Calculated properties

Sr4Mn2O7 (No. 12) by r²SCAN -> maximum local moment m_max 2.96 μ_B, magnetization 0.00 T, energy of the lowest non-ferromagnetic order relative to the ferromagnetic state -197 meV per magnetic atom
MnO2 (No. 12) by r²SCAN+U (remark: the magnetic order is undecided) -> maximum local moment m_max 2.71 μ_B, magnetization 0.58 T, energy of the lowest non-ferromagnetic order relative to the ferromagnetic state -3 meV per magnetic atom [experiment: MnO2 (rutile, P42/mnm): ordered moment 2.34 μB (for Mn, neutron scattering)]
TiNiP (No. 189) by r²SCAN -> maximum local moment m_max 0.27 μ_B, magnetization 0.14 T, absolute spin polarisation at the Fermi level 23 %, energy of the lowest non-ferromagnetic order relative to the ferromagnetic state 5 meV per magnetic atom
NbFeB (No. 189) by GGA-PBE -> maximum local moment m_max 0.97 μ_B, magnetization 0.07 T, absolute spin polarisation at the Fermi level 13 %, energy of the lowest non-ferromagnetic order relative to the ferromagnetic state -18 meV per magnetic atom
GaAl2CrO6 (No. 8) by r²SCAN+U -> maximum local moment m_max 2.40 μ_B, magnetization 0.00 T, energy of the lowest non-ferromagnetic order relative to the ferromagnetic state -10 meV per magnetic atom
Li5Sc2Nb2C3 (No. 164) by r²SCAN -> maximum local moment m_max 0.10 μ_B, magnetization 0.04 T, absolute spin polarisation at the Fermi level 1 %, energy of the lowest non-ferromagnetic order relative to the ferromagnetic state 10 meV per magnetic atom
CaPt5Sb (No. 166) by r²SCAN (remark: the magnetic order is undecided) -> maximum local moment m_max 0.12 μ_B, magnetization 0.03 T, absolute spin polarisation at the Fermi level 2 %, energy of the lowest non-ferromagnetic order relative to the ferromagnetic state 2 meV per magnetic atom
MnGe(BO3)2 (No. 148) by r²SCAN+U -> maximum local moment m_max 4.33 μ_B, magnetization 0.00 T, energy of the lowest non-ferromagnetic order relative to the ferromagnetic state -1 meV per magnetic atom
Cu2IO6 (No. 136) by r²SCAN -> maximum local moment m_max 0.84 μ_B, magnetization 0.00 T, absolute spin polarisation at the Fermi level 0.0 %, energy of the lowest non-ferromagnetic order relative to the ferromagnetic state -14 meV per magnetic atom
Cs4Tc2TeCl10 (I4/mmm) by r²SCAN+rVV10 -> maximum local moment m_max 1.92 μ_B, magnetization 0.00 T, energy of the lowest non-ferromagnetic order relative to the ferromagnetic state -83 meV per magnetic atom
UVN3 (No. 62) by r²SCAN -> maximum local moment m_max 1.08 μ_B, magnetization 0.42 T, absolute spin polarisation at the Fermi level 90 %, energy of the lowest non-ferromagnetic order relative to the ferromagnetic state 20 meV per magnetic atom
Fe2VO5 (P-1) by r²SCAN -> maximum local moment m_max 3.63 μ_B, magnetization 0.00 T, energy of the lowest non-ferromagnetic order relative to the ferromagnetic state -98 meV per magnetic atom